| crystal | symmetry | system | experiment | method | static refractive index (HSE06, independent-particle approximation) | long-wavelength birefringence in the independent-particle approximation with HSE06 bands |
|---|---|---|---|---|---|---|
| Ag2BeSnS4 | I-4 | wavelength: 248 | - | HSE06 with independent particles, at long wavelengths | 2.43 | 0.032 |
| Ba3In4O9 | R32 | wavelength: 589 | - | HSE06 with independent particles, at long wavelengths | 1.957 | 0.047 |
| wurtzite ZnTe | P63mc | wavelength: 248 | ZnTe (zincblende, F-43m): refractive index 2.8 (at 1030 nm) | HSE06 with independent particles, at long wavelengths | 2.63 | 0.026 |
| Bi2SeS2 | Pnma | wavelength: 589 | - | HSE06 with independent particles, at long wavelengths | 3.21 | 0.397 |
| KTaO3 | Pm-3m | wavelength: 589 | refractive index 2.2256 (single crystal, at 633 nm, refractive index at 1539 nm) | HSE06 with independent particles, at long wavelengths | 2.05 | 0.000 |
| (C5H6N5)2Cl2·H2O | P2/c | wavelength: 589 | - | HSE06 with independent particles, at long wavelengths | 1.74 | 0.252 |
| La2Zr2O5S2 | I4/mmm | wavelength: 589 | - | HSE06 with independent particles, at long wavelengths | 2.14 | 0.005 |
| CuInGeSe4 | I-4 | wavelength: 228 | - | HSE06 with independent particles, at long wavelengths | 2.70 | 0.035 |
| Sr8Sb4OF2 | I4/mmm | wavelength: 193 | - | HSE06 with independent particles, at long wavelengths | 2.69 | 0.060 |